Calculated properties

Q: What does HSE06+D3 give for C6ON4Se4 (Cm)?
A: The calculated smallest direct band-gap energy E_g,dir is 1.42 eV, the crystallographic density D_x is 3.26 g/cm3 and the E_hull (compound itself excluded from the hull) is 551 meV/atom.

Q: What does a learned potential, on a structure that the potential relaxed and DFT didn't give for RuZrP2 (P21)?
A: The volume after relaxation with a machine-learning interatomic potential instead of DFT is 15.45 Å³/atom, the energy of formation ΔE_f from a machine-learned interatomic potential at the geometry optimized with that potential rather than DFT is -0.822 eV atom⁻¹ and the energy relative to competing phases from a machine-learning potential, on a geometry optimized with the potential but not with DFT is 270 meV/atom.

Task: estimate the r2SCAN+rVV10 result for ZrC2N4 (Pbca).
Answer: calculated bandgap 1.45 eV

Q: What does DFT (r2SCAN) give for MnGeSi2N5 (P21/m)?
A: The magnetization M is 0.00 Bohr magnetons per atom.

Q: What does DFT (r2SCAN) give for Mn3CaO4 (P63mc)?
A: The heat of formation is -2.18 eV atom⁻¹.

Q: What does rev-vdW-DF2 give for TiSe2 (titanium diselenide) (R-3c)?
A: The magnetization M is 0.00 Bohr magnetons per atom.

Task: estimate the hybrid DFT (HSE06) result for FeLi2P4O12 (Pnna).
Answer: calculated smallest direct band-gap energy E_g,dir 4.47 eV, crystallographic density D_x 2.77 g/cm3 and E_hull (compound itself excluded from the hull) 3 meV/atom

Task: estimate the r2SCAN+U result for Ni4GdCa3Cs23F48 (Cm) (remark: the magnetic order is undecided).
Answer: magnetization M 0.09 Bohr magnetons per atom

Task: estimate the DFT (r2SCAN) result for NbTiAgO5 (P21/c).
Answer: heat of formation -2.54 eV atom⁻¹

Task: estimate the DFT (r2SCAN) result for the (21-30) face of Mn3CrTiZr (P63mc).
Answer: surface energy σ 1.98 J/m²

Task: estimate the r2SCAN+rVV10 result for Ir2SrO5 (Pbcm).
Answer: heat of formation -1.51 eV atom⁻¹

Task: estimate the PBEsol+DMFT at 600 K with a fixed double counting result for 1T-VS2 (P-3m1).
Answer: magnetic-ion contribution to the states at the poorer edge of the DMFT gap (0 if there is no gap or a wide band sets it) 0.00 %

Task: estimate the rev-vdW-DF2 result for LuOCl (P4/nmm).
Answer: magnetization M 0.00 Bohr magnetons per atom

Q: What does r2SCAN+rVV10 give for Y3LaO6 (Ia-3) (spin-unpolarized)?
A: The atomic volume is 15.6 Å³/atom.

Q: What does r2SCAN+U give for Mn7SiO16 (Cmmm)?
A: The energy lowering from the most stable collinear to a spiral spin structure is 1.5 meV per magnetic atom, the spin rotation per unit length along the spiral propagation direction is 241 ° per nm, the spin-spiral period is 15 Å and the angular deviation δθ from collinearity for the nearest twisted spin pair in the magnetic spiral is 69 °.

Q: What does DFT (r2SCAN) give for Cu3W (Fm-3m)?
A: The crystallographic density D_x is 12.38 g/cm3, the E_hull (compound itself excluded from the hull) is 462 meV/atom, the cohesive energy E_c is 4.45 eV atom⁻¹ and the DOS at E_F is 0.58 per eV per atom.

Task: estimate the r2SCAN+DMFT at 600 K, paramagnetic result for TcRe2O7 (I-4m2) (double counting: following, bands: r2scan, kelvin: 600).
Answer: band gap of the paramagnetic state from DMFT 0.0 eV, long-time local moment from DMFT 2.55 Bohr magnetons and DMFT local moment μ_loc (instantaneous) 2.8 Bohr magnetons

Task: estimate the DFT (r2SCAN) result for La3Sn (Cmcm).
Answer: atomic volume 32.2 Å³/atom
In the lab, La3Sn (Pm-3m) shows a volume of 33.65 Å³/atom (diffraction).

Q: What does DFT (r2SCAN) give for Ni4SrSi (C2/m)?
A: The atomic volume is 15.4 Å³/atom.

Q: What does DFT (r2SCAN) give for Ti4MoGe3 (I4/mcm)?
A: The atomic volume is 15.7 Å³/atom.

Q: What does DFT (r2SCAN) give for Sr5BaAs3 (P-1)?
A: The heat of formation is -1.12 eV atom⁻¹.

Q: What does r2SCAN+rVV10 give for CoPr6Br10 (P-1) (remark: 4f moments left out)?
A: The highest magnetic moment on any atom is 0.67 Bohr magnetons, the saturation magnetic polarisation J_s is 0.00 T and the lowest energy among non-FM spin configurations, referenced to FM is -2 meV per magnetic atom.

Task: estimate the HSE06+D3 result for TiCrZnSe3S (P41).
Answer: calculated bandgap 1.04 eV

Q: What does r2SCAN+U give for AlCo2LaO5 (P21/c)?
A: The heat of formation is -2.52 eV atom⁻¹.